Calculated properties

| formula | space group | case | theory | remark | result | measured |
|---|---|---|---|---|---|---|
| intermetallic Zr3Sc3Ru2Pt4 | I4/mmm, no. 139 | - | HSE | - | calculated bandgap energy 0.00 eV | - |
| intermetallic CaNiSn | P4/nmm, no. 129 | - | LDA | - | heat of formation -0.55 eV per atom | - |
| Mg3BeH4F4 | C2 | - | r²SCAN | - | heat of formation -1.82 eV per atom | - |
| spinel germanium nitride | - | +3% uniaxial strain along [111] | r2SCAN+D3(BJ)-ATM | without LO-TO splitting | ω_max(Γ) 834 cm⁻¹ | unstrained Ge3N4 (Fd-3m): highest zone-centre phonon = 854 cm⁻¹ (polycrystal, Raman) |
| intermetallic Nb2Pd | I4/mcm, no. 140 | -2.4% biaxial strain in the (001) plane | GGA-PBEsol | without LO-TO splitting | ω_max(Γ) 291 cm⁻¹ | - |
| Cd3Hg3S4Se2 | P3m1, no. 156 | - | r²SCAN | - | length of lattice vector a 4.237 angstrom; unit-cell edge length c 20.72 angstrom; density 6.315 g cm⁻³; avg. NN distance r_NN 2.584 angstrom | - |
| Na2CuPS4 | I-4, no. 82 | - | r²SCAN | doubtful | hole eff. mass (directional harmonic avg.) 1.813 m_e | - |
| PtAu2 | P-3m1 | - | vdW-DF3-opt1 | - | minimum optical phonon frequency ω_min at the Γ point (imaginary modes negative) 53.65 cm⁻¹ | - |
| NaLi2S9 (sodium lithium sulfide) | Imm2, no. 44 | - | MACE-MPA-0 (machine-learned potential) | doubtful: it relaxed to a cell whose proportions differ from the given one's by over 8% | maximum phonon frequency at Γ (simulation cell) 478.6 cm⁻¹ | - |
| intermetallic Ca4Ag | I4/m, no. 87 | - | LDA | - | elastic modulus C33 48.84 GPa; elastic modulus C44 13.23 GPa; Poisson's ratio (Hill) 0.360; polycrystalline longitudinal elastic wave velocity v_l 3.506 km s⁻¹; polycrystalline transverse sound velocity 1.638 km s⁻¹; Debye characteristic temperature from elastic data 172.0 K | - |
| MgMnC2O6 | R-3, no. 148 | -1% biaxial strain in the (10-10) plane | SOGGA11 | - | magnetization M 0.50 μB/atom | - |
| Li2GaRhO4 | P2/m | - | SevenNet-0 (machine-learned potential) | - | average volume per atom 9.5 Å^3/atom | - |
| Hf2PdN (hafnium palladium nitride) | P63/mmc, no. 194 | - | PET-MAD-S 1.6 (machine-learned potential) | - | elastic modulus C44 54.91 GPa; Poisson's ratio (Hill) 0.330; polycrystalline longitudinal elastic wave velocity v_l 4.515 km s⁻¹; polycrystalline transverse sound velocity 2.272 km s⁻¹; Debye characteristic temperature from elastic data 306.6 K | - |
| Al4GaN4As | Imm2, no. 44 | - | PET-MAD-S 1.6 (machine-learned potential) | - | average volume per atom 12.5 Å^3/atom | - |
| MoZnSb (molybdenum zinc antimonide) | I4mm, no. 107 | - | r2SCAN+D3(BJ)+SOC | - | average volume per atom 16.7 Å^3/atom | - |
| Ba2NbSnO6 | Fm-3m | - | MACE-MPA-0 (machine-learned potential) | - | heat of formation -2.60 eV per atom | - |